Computed values

At the r2SCAN+rVV10 level, Pb2SnBr6 (space group #166) shows an a-axis length of 4.374 Å, a c lattice constant of 56.47 Å, a mass density of 5.390 g/cm3 and an average nearest-neighbor distance ⟨dNN⟩ of 3.026 Å.

At the HSE06 level, Sc2AlGa (space group #123) shows a mean density of states in a window of roughly ±0.2 eV centred on EF of 0.320 states/eV per atom and an average band velocity magnitude at EF of 5.058 10⁵ m/s.

According to PBEsol, Ta2WMo (space group #123) has a frequency of the lowest Γ-point optical mode (negative values denote imaginary frequencies) of 111.7 cm⁻¹, an e-ph resistivity at 300 K (I ∥ ab) of 4.685 μΩ·cm, a c-axis ρe-ph at 300 K of 4.903 μΩ·cm, an e-ph coupling constant of 0.267 and a mean free path le of conduction electrons at 300 K of 15.86 nm.

At the r²SCAN level, H4SnNCl3 (space group R3) (at 1.5 GPa) shows a theoretical minimum direct band gap of 1.880 eV.

According to r²SCAN, SrNbIr2Al (space group #119) has a ρ × λ parallel to the c axis of 17.36 10⁻¹⁶ Ω m².

At the r²SCAN level, NaBaHgSb (space group #216) shows a me* of 0.21 mₑ.

According to PET-OMAD-S (machine-learned potential), chalcopyrite CdGeAs2 (space group I-42d) (+1.2% shear strain between [001] and [110]) has a frequency of the lowest Γ-point optical mode (negative values denote imaginary frequencies) of 38.57 cm⁻¹.

At the PET-OMat-S (machine-learned potential) level, MgTiSe3 (space group #148) shows a Voigt–Reuss–Hill shear modulus of 24.16 GPa, a VRH-averaged elastic modulus E of 63.36 GPa, an elastic tensor component C11 of 94.29 GPa, an elastic tensor component C12 of 41.66 GPa, an elastic tensor component C13 of 36.82 GPa and an elastic tensor component C33 of 85.21 GPa.

In experiments on LuBO3 (R-3c), a = 4.915, c = 16.212 Å (diffraction). In experiments on LuBO3 (phase not stated), the density is 6.9 g/cm³. According to r²SCAN, calcite LuBO3 has an a-axis length of 4.928 Å, a c lattice constant of 16.17 Å, a mass density of 6.847 g/cm3, an average nearest-neighbor distance ⟨dNN⟩ of 1.552 Å and an average distance d_avg from Lu to the 6 nearest atoms of 2.239 Å.

At the rVV10 level, PtSnS2Te2 (space group #156) (remark: doubtful: it relaxed to a cell whose proportions differ from the given one's by over 8%) shows a frequency of the lowest Γ-point optical mode (negative values denote imaginary frequencies) of 26.82 cm⁻¹.

According to HSE06, Zr2InN (space group P63/mmc) has a frequency of the lowest Γ-point optical mode (negative values denote imaginary frequencies) of 66.60 cm⁻¹.

According to r²SCAN, PbSnTe2 (space group #160) (+1.2% uniaxial strain along [1-100]) has an E_strained − E_unstrained of 0.573 meV/atom and a longitudinal stress in uniaxial tension (+) or compression (−) of 0.433 GPa.

According to MACE-MPA-0 (machine-learned potential), MgHg4S3Te2 (space group #160) (remark: without LO-TO splitting) has a highest phonon wavenumber at q = 0 (without LO–TO splitting) of 257 cm⁻¹.

According to HSE06, CaCrF6 (space group #148) (remark: doubtful) has a theoretical bandgap of 3.23 eV.

According to PBEsol+DMFT, infinite-layer SrCuO2 (+6.75% shear strain between [110] and [001]) has a largest lasting magnetic moment of any d shell in the paramagnetic regime of 0.164 μB, a largest instantaneous d-shell magnetic moment of 0.749 μB and a quasiparticle mass enhancement factor m*/mb of 1.591.

According to HSE06, Ca2CdO3 (space group #164) (on the lattice of Sr2CdO3) has a theoretical minimum direct band gap of 3.236 eV.

At the HSE06+BSE level, GaAl3N4 (space group #12) (-2% biaxial strain in the (001) plane) shows a real part of the complex refractive index at 589 nm with excitonic effects of 2.398.

According to EAM (force field), NiAg4Cu2 (space group #139) has an elastic tensor component C44 of 54.04 GPa, a Poisson's ratio (Voigt–Reuss–Hill average) of 0.389, a polycrystalline P-wave velocity of 4.031 km/s, a polycrystalline transverse sound velocity of 1.717 km/s and a Debye temperature derived from elastic moduli of 227.2 K.

Experiment gives BaTiS3 (P63/mmc) a volume of 22.92 Å³/atom (diffraction). At the r2SCAN+SOC level, BaTiS3 (space group #12) shows a volume per atom of 23.4 Å3/atom.

According to HSE06, RuPtZnAl (space group #216) has an incompressibility of 213 GPa.

According to rVV10, Hf4S5Te3 (space group Pm) (-0.8% uniaxial strain along [100]) has a frequency of the lowest Γ-point optical mode (negative values denote imaginary frequencies) of 18.47 cm⁻¹.

At the LDA level, ZnSnBi2 (space group #160) (remark: without LO-TO splitting) shows a highest phonon wavenumber at q = 0 (without LO–TO splitting) of 188 cm⁻¹.

According to r²SCAN, BaZnSiGe2 (space group #107) has a mass density of 5.733 g/cm3, an average nearest-neighbor distance ⟨dNN⟩ of 2.744 Å, an a-axis length of 4.684 Å, a c lattice constant of 9.930 Å and an average distance from the Zn site to its 5 nearest neighbors of 2.631 Å.

At the PET-OMat-S (machine-learned potential) level, AlNiCu2 (space group #25) shows an E_f of -0.25 eV/atom.

At the PBEsol level, AuMg2AlTe4 (space group #121) (at 1.5 GPa) shows a theoretical minimum direct band gap of 1.275 eV.

According to PBEsol, Ga2AlBP4 (space group #38) has a frequency of the lowest Γ-point optical mode (negative values denote imaginary frequencies) of 81.59 cm⁻¹.

At the PBEsol level, PbNb2O6 (space group C2/m) shows a me* of 0.94 mₑ.

At the PET-MAD-S 1.6 (machine-learned potential) level, Ag2ZnHfTe4 (space group #121) shows an elastic tensor component C44 of 8.92 GPa, a Poisson's ratio (Voigt–Reuss–Hill average) of 0.423, a polycrystalline P-wave velocity of 2.995 km/s, a polycrystalline transverse sound velocity of 1.094 km/s and a Debye temperature derived from elastic moduli of 116.5 K.

According to PBEsol, Cu5Al3 (space group #65) has a mass density of 6.670 g/cm3, an average nearest-neighbor distance ⟨dNN⟩ of 2.519 Å, an a-axis length of 5.671 Å, a b of 11.19 Å, a c lattice constant of 3.130 Å and a d_avg (Cu site to first-shell neighbours) of 2.671 Å.

According to HSE06, Ti2MoNbC4 (space group #99) has an E_f of -0.67 eV/atom.

According to MACE-MPA-0 (machine-learned potential), Ga4In2PSb5 (space group P3m1) has a frequency of the lowest Γ-point optical mode (negative values denote imaginary frequencies) of 25.13 cm⁻¹.

At the CHGNet 0.3.0 (machine-learned potential) level, ZnPd2Cu (space group Fm-3m) (+0.8% biaxial strain in the (110) plane) shows a frequency of the lowest Γ-point optical mode (negative values denote imaginary frequencies) of 103.4 cm⁻¹.